DFT results

Calculations on KOH·2H₂O in P4mm with DFT-r2SCAN yield a calculated bandgap of 5.5 eV.
With DFT-r2SCAN, we obtain for Cu1 Mg2 S4 Sc1 in P4/mmm a calculated bandgap of 0.0 eV.
Calculations on Ge2 Hf7 O18 in P321 with DFT-HSE06 yield a calculated bandgap of 5.5 eV.
Calculations on Cl12 Cs4 Sb1 Tl1 in P4/mmm with DFT-HSE06 yield a calculated bandgap of 1.8 eV.
With DFT-HSE06, we obtain for Bi2 K2 Li1 Y1 in Ibam a calculated bandgap of 1.3 eV.
Calculations on TlCuS in P213 with DFT-HSE06 yield a calculated bandgap of 1.8 eV.
Calculations on Cu3SbS3 in R-3 with DD-r2SCANH with spin-orbit coupling yield a calculated bandgap of 1.2 eV. Measurements on Cu3SbS3 (phase not stated) find a band gap of 1.83 eV (approximate value).
Calculations on C2 Ti1 W1 in I4₁/amd with DFT-r2SCAN yield a calculated bandgap of 0.0 eV.
Calculations on Al1 B2 V2 in Cmmm (spin polarisation off) with DFT-r2SCAN yield a calculated bandgap of 0.0 eV.
Calculations on As2 B1 Cs3 in C2/c with DFT-HSE06 yield a calculated bandgap of 2.3 eV. When As2 B1 Cs3 (monoclinic) is measured, the band gap is 1.8 eV (single crystal).
Calculations on Cs1 K1 Pt3 Se4 in Cmme with DFT-HSE06 yield a calculated bandgap of 1.9 eV.
Calculations on Cs2TaS3 in C2/m with DFT-HSE06 yield a calculated bandgap of 1.6 eV.
Calculations on Cs2AgAsBr6 in Fm-3m with DFT-HSE06 yield a calculated bandgap of 1.5 eV.
Calculations on tungsten trifluoride in Pm3̄m with HSE06+D3 yield a calculated bandgap of 3.3 eV.
With DFT-HSE06, we obtain for C1 F2 Sc2 in R3̄m a calculated bandgap of 1.8 eV.
Calculations on VCl3 in R-3 with r2SCAN+rVV10 yield a calculated bandgap of 0.6 eV. Experimentally, VCl3 (R-3) has a band gap of 2.08 eV (film, 1 layer, 4.3 K, scanning tunnelling spectroscopy).
Calculations on Br9 Cs3 N2 in Imm2 with DFT-HSE06 yield a calculated bandgap of 2.0 eV.
With DFT-r2SCAN, we obtain for Lu2 Nb1 O8 Ta1 in P2 a calculated bandgap of 4.0 eV.
Calculations on AgZrIO6 in P312 with HSE06+D3 yield a calculated bandgap of 2.2 eV.
Calculations on KBePO4 in Pna21 with DFT-r2SCAN yield a calculated bandgap of 6.1 eV.
With DFT-HSE06, we obtain for Ba3 Dy4 O9 in P3 (remark: 4f levels left out) a calculated bandgap of 4.9 eV.
Calculations on La4 N2 S3 in Pnnm with DFT-HSE06 yield a calculated bandgap of 2.0 eV.
Calculations on manganese chloride in Pnnm with DFT-HSE06 yield a calculated bandgap of 4.8 eV.
Calculations on Ag2BaGeS4 in I-42m with DFT-HSE06 yield a calculated bandgap of 1.7 eV. In experiments on it, the band gap is 2.12 eV (tetragonal).
With DFT-HSE06, we obtain for Bi2 Br1 O4 Tl1 in P4/nmm a calculated bandgap of 0.0 eV.
With DFT-HSE06, we obtain for Bi1 Ca1 Cl1 O2 in I4mm a calculated bandgap of 3.4 eV.
With DFT-r2SCAN, we obtain for O5 Si2 Sr1 in Pmn2₁ a calculated bandgap of 5.5 eV.
With r2SCAN+D4, we obtain for arsenic(III) chloride in P2₁2₁2₁ a calculated bandgap of 4.2 eV.
Calculations on F6 Li1 Lu1 Pb1 in P6̄ with PBE0 yield a calculated bandgap of 6.3 eV.
Calculations on Bi2 Ca1 Cs2 Sr1 in P2₁/m with DFT-HSE06 yield a calculated bandgap of 1.6 eV.
With DFT-HSE06, we obtain for lithium tetrahydridogallate in I4₁/amd a calculated bandgap of 4.9 eV.
With DD-r2SCANH with spin-orbit coupling, we obtain for double perovskite Rb₂LiYBr₆ a calculated bandgap of 6.8 eV.